Formula & Symmetry & System & experiment & Method & Remark & Result \\
\hline
Mg2RuH6 & Fm-3m & +2% uniaxial strain along [111] & - & DFT (LDA) & - & calculated band gap 3.0 eV \\
tetragonal BiSbO₄ & I4₁/amd & - & - & DFT-HSE06 & doubtful: it includes the strain energy of another functional's geometry & formation energy -1.2 eV/atom \\
rhombohedral HoCsSe₂ & R-3m & - & - & HISS & - & largest spin moment on one atom 4.006 μB \\
trigonal Ga₂AlNAs₂ & P3m1 & with the lattice vectors of Ga₂AlNP₂ & - & DFT-r2SCAN & - & mean distance to the nearest neighbour 2.141 Å; mean distance from the As site to its 4 nearest neighbours 2.325 Å \\
orthorhombic Na₂PdF₃Cl & Amm2 & - & - & PBEsol+DMFT & - & largest lasting moment of a d shell in the paramagnet 0.023 μB; largest instantaneous moment of a d shell 0.775 μB \\
monoclinic Ta₄Ru₅Ag & C2/m & - & - & DFT-r2SCAN & - & mean distance from the Ta site to its first shell of neighbours 2.835 Å \\
Sn3Ge7C6 & R3m & - & - & DFT-r2SCAN & - & density of states within about 0.4 eV of the Fermi level 0.128 states/eV per atom \\
rhombohedral CaNi₄In₂Sn & R-3m & - & - & DFT-HSE06 & - & volume 17 Å³/atom \\
rhombohedral In₈As₇Sb & R3 & -3% axial strain in the [11-20] direction & - & SevenNet-0 (machine-learned potential) & - & energy relative to the unstrained cell 2.990 meV/atom; uniaxial stress, positive in tension -1.137 GPa \\
PtS2Cl6 & P-1 & at 2 GPa & - & B3PW91 & - & calculated smallest direct gap 3.381 eV \\
trigonal Ta₃CrAl₂C₂ & P3m1 & +2% (0001) biaxial strain & - & SevenNet-l3i5 (machine-learned potential) & - & volume 14 Å³/atom \\
AgGaSO & P1 & P1 order with 55% unlike pairs & - & TASK & doubtful: a label or description may not fit the structure that was computed & median energy of the optical transitions 7.696 eV \\
orthorhombic V₂S₅ & Pmmn & - & - & MVS & - & onset of strong absorption (10 per μm) 1.113 eV; reflectance at 589 nm 26.58 %; refractive index at 589 nm 3.033; extinction coefficient at 589 nm 0.508; refractive index at 193 nm 1.110; extinction coefficient at 193 nm 1.403 \\
tetragonal TiO₂ & I4₁/amd & - & TiO2 (rutile, P42/mnm): formation enthalpy = -219 kcal/mol (298 K) & DFT-r2SCAN & - & formation energy -3.2 eV/atom \\
orthorhombic Ni₆Pd₂Sn₃Sb & Pmm2 & - & - & DFT-r2SCAN & - & volume 16 Å³/atom \\
CdGa4P4Se & R3m & on the lattice of CdIn4P4Se & - & DFT-r2SCAN & - & calculated smallest direct gap 0.349 eV \\
triclinic C₉H₈ClNO₃ & P-1 & at a pressure of 6 GPa & - & DFT (LDA) & - & mean electron effective mass 2.10 m_e \\
trigonal Sn₃S₄Te₂ & P3m1 & biaxially strained by +2% in the (0001) plane, cell otherwise fixed & - & rev-vdW-DF2 & - & density of states within about 0.2 eV of the Fermi level 0.310 states/eV per atom; energy relative to the unstrained cell 6.969 meV/atom; mean in-plane stress, positive in tension 2.119 GPa \\
Co3FeSe4S4 & C2/m & - & - & DFT-HSE06 & doubtful: it includes the strain energy of another functional's geometry & formation energy -0.3 eV/atom \\
tetragonal MgHgSe₂ & I-42d & - & - & DFT-HSE06 & - & calculated band gap 1.6 eV \\
rhombohedral Mn₂Pd₄InSn & R-3m & (0001)-layered antiferromagnetic order & - & vdW-DF-cx & - & density of states within about 0.4 eV of the Fermi level 0.459 states/eV per atom; largest spin moment on one atom 4.070 μB \\
orthorhombic Fe₃MnPtNi₇ & Pmmm & - & - & SevenNet-0 (machine-learned potential) & - & volume 12 Å³/atom \\
rhombohedral VSn₂S₆ & R-3 & - & - & HSE06+D3(BJ) & doubtful: a missing or small moment may come from starting with too little spin, or none & calculated band gap 0.0 eV \\
high-pressure δ-V₂O₅ & - & - & V2O5 (orthorhombic layered (Pmmn)): optical gap = 2.38 eV (optical reflectance) & sX-LDA & - & calculated band gap 2.5 eV \\